compound; symmetry; case; theory; remark; ω_max(Γ) [1/cm]; observed
NNi3Sn; Pm-3m, No. 221; -3% equibiaxial strain in (111); HSE06 hybrid DFT; "doubtful: the k-mesh, or the interpolation on it, may be too coarse; without LO-TO splitting"; 558; -
AgAuCl6; R-3, No. 148; -; N12; without LO-TO splitting; 296; -
As2SiZn; R3m, No. 160; P = 4.5 GPa; HSE06 hybrid DFT; without LO-TO splitting; 478; -
F; C2/m, No. 12; P = 4.5 GPa; rVV10; without LO-TO splitting; 886; -
CoV5; Cmmm, No. 65; -; SevenNet-l3i5 (machine-learned potential); without LO-TO splitting; 250; -
Co2Ge2La; I4/mmm, No. 139; -; rev-vdW-DF2; without LO-TO splitting; 279; -
Ba2NiO6Te; Fm-3m, No. 225; -; DFT (PBEsol); "not the ground state; without LO-TO splitting"; 627; Ba2NiO6Te (R-3m): highest zone-centre phonon = 750.7 cm⁻¹ (powder, Raman at ambient conditions)
Fe2MoNSc; P4/mmm, No. 123; -; r2SCAN meta-GGA; "not the ground state; without LO-TO splitting"; 526; -
ScIrGa2; Cmcm; +1.5% uniaxial strain along [010]; r2SCAN meta-GGA; without LO-TO splitting; 236; -
Rh3Sb; Pm-3m, No. 221; biaxially strained by +2.4% in the (001) plane, cell otherwise fixed; DFT-LDA; without LO-TO splitting; 212; -
BaSr5SPo3Te2; Cm; -; PET-MAD-S 1.6 (machine-learned potential); without LO-TO splitting; 173; -
Br4HfI2Rb2; C2/m, No. 12; -1.2% uniaxial deformation along [010]; r2SCAN meta-GGA; without LO-TO splitting; 198; -